First-principles data

1. PtAl<sub>4</sub>Ga (P4/mmm, #123), keeping the PtAl<sub>4</sub>Si lattice: r²SCAN near-Fermi-level density of states (DOS, window half-width ≈ 0.2 eV) 0.265 states/eV per atom
2. Sr<sub>2</sub>Cu<sub>2</sub>CoO<sub>2</sub>S<sub>2</sub> (I4/mmm, #139): PBEsol near-Fermi-level density of states (DOS, window half-width ≈ 0.2 eV) 0.392 states/eV per atom, spin polarisation near the Fermi level -68.85 %, largest local magnetic moment (spin contribution) 1.619 μB; vs observed: ordered moment 3.81 μB (for Co, powder neutron diffraction)